orthorhombic chromium difluoride dioxide [Fdd2, no. 43], compare: mixture by LDA => LDA equilibrium volume 14.68 Å^3/atom, formation energy in the local density approximation -2.069 eV atom⁻¹ [expt.: CrO2F2 (P21/c): volume = 12.49 Å³/atom (153 K, diffraction)]
tetragonal lanthanum orthovanadate [I4$_1$/amd, no. 141], compare: elements by LDA => LDA equilibrium volume 14.52 Å^3/atom, formation energy in the local density approximation -3.316 eV atom⁻¹ [expt.: LaVO4 (P21/c): volume = 13.91 Å³/atom (diffraction)]
CrB-type zirconium monosilicide, compare: elements by LDA => LDA equilibrium volume 16.91 Å^3/atom, formation energy in the local density approximation -1.021 eV atom⁻¹ [expt.: volume = 17.49 Å³/atom (diffraction); ZrSi (phase not stated): formation enthalpy = -149.5 kJ/mol]
orthorhombic gadolinium oxide hydroxide [Pmn2$_1$, no. 31], compare: structure by LDA => LDA equilibrium volume 10.74 Å^3/atom, formation energy in the local density approximation -2.871 eV atom⁻¹, LDA max. site moment 6.77 Bohr magnetons
CsAc2CuSe4 [Cmcm], compare: mixture by LDA => LDA equilibrium volume 30.34 Å^3/atom, formation energy in the local density approximation -1.562 eV atom⁻¹
tetragonal BeScGe [I4$_1$md, no. 109], compare: elements by LDA => LDA equilibrium volume 14.79 Å^3/atom, formation energy in the local density approximation -0.650 eV atom⁻¹
orthorhombic lutetium chromite, compare: elements by LDA => LDA equilibrium volume 10.04 Å^3/atom, formation energy in the local density approximation -3.071 eV atom⁻¹, LDA max. site moment 2.10 Bohr magnetons
hexagonal AlPtY [P-62m, no. 189], compare: structure by LDA => LDA equilibrium volume 18.78 Å^3/atom, formation energy in the local density approximation -1.161 eV atom⁻¹
half-Heusler PtScSb, compare: mixture by LDA => LDA equilibrium volume 20.44 Å^3/atom, formation energy in the local density approximation -1.222 eV atom⁻¹
LuPt2In [Fm-3m], compare: structure by LDA => LDA equilibrium volume 17.73 Å^3/atom, formation energy in the local density approximation -0.937 eV atom⁻¹
tetragonal MnSrCl$_4$ [I4$_1$/a, no. 88], compare: mixture by LDA => LDA equilibrium volume 23.87 Å^3/atom, formation energy in the local density approximation -1.864 eV atom⁻¹, LDA max. site moment 4.05 Bohr magnetons
tetragonal NbNTe [P4/nmm, no. 129], compare: mixture by LDA => LDA equilibrium volume 17.75 Å^3/atom, formation energy in the local density approximation -0.774 eV atom⁻¹, LDA max. site moment 0.00 Bohr magnetons
LiFeSi2O6 [P21], compare: structure by LDA => LDA equilibrium volume 25.29 Å^3/atom, formation energy in the local density approximation -2.460 eV atom⁻¹, LDA max. site moment 3.47 Bohr magnetons [expt.: LiFeSi2O6 (C2/c): volume = 10.42 Å³/atom (298 K, diffraction)]
Ta3C2N [P63/mmc], compare: mixture by LDA => LDA equilibrium volume 10.64 Å^3/atom, formation energy in the local density approximation -0.968 eV atom⁻¹
hexagonal Ir$_3$LaB$_2$ [P6/mmm, no. 191], compare: mixture by LDA => LDA equilibrium volume 13.41 Å^3/atom, formation energy in the local density approximation -0.650 eV atom⁻¹ [expt.: volume = 13.82 Å³/atom (diffraction)]
rhombohedral PbKF$_3$ [R3c, no. 161], compare: mixture by LDA => LDA equilibrium volume 17.87 Å^3/atom, formation energy in the local density approximation -2.651 eV atom⁻¹
HP-bismuth sesquioxide [P31c, no. 159], compare: structure by LDA => LDA equilibrium volume 14.72 Å^3/atom, formation energy in the local density approximation -1.432 eV atom⁻¹ [expt.: Bi2O3 (P-421c): volume = 16.88 Å³/atom (diffraction); Bi2O3 (P21/c): formation enthalpy = -573.9 kJ/mol]
rhombohedral LiMnPO$_4$·6H$_2$O [R3, no. 146], compare: mixture by LDA => LDA equilibrium volume 7.64 Å^3/atom, formation energy in the local density approximation -1.546 eV atom⁻¹, LDA max. site moment 4.11 Bohr magnetons
tetragonal CaSe·2H$_2$O [P4mm, no. 99], compare: mixture by LDA => LDA equilibrium volume 10.41 Å^3/atom, formation energy in the local density approximation -1.456 eV atom⁻¹
LuYO3 [Cm], compare: mixture by LDA => LDA equilibrium volume 12.72 Å^3/atom, formation energy in the local density approximation -3.897 eV atom⁻¹
rhombohedral sodium yttrium sulfide [R-3m, no. 166], compare: mixture by LDA => LDA equilibrium volume 21.23 Å^3/atom, formation energy in the local density approximation -1.941 eV atom⁻¹ [expt.: volume = 22.49 Å³/atom (302 K, diffraction)]
hexagonal Al$_5$C$_3$N [P6$_3$mc, no. 186], compare: mixture by LDA => LDA equilibrium volume 11.04 Å^3/atom, formation energy in the local density approximation -0.436 eV atom⁻¹ [expt.: volume = 11.22 Å³/atom (diffraction)]
η-Zn$_2$Mg, compare: elements by LDA => LDA equilibrium volume 15.17 Å^3/atom, formation energy in the local density approximation -0.164 eV atom⁻¹ [expt.: volume = 16.23 Å³/atom (diffraction), formation enthalpy = -32.7 kJ/mol, or -0.113 eV/atom (298 K, tin solution calorimetry)]
orthorhombic CoMoB [Pnma, no. 62], compare: mixture by LDA => LDA equilibrium volume 9.76 Å^3/atom, formation energy in the local density approximation -0.533 eV atom⁻¹ [expt.: volume = 10.26 Å³/atom (diffraction)]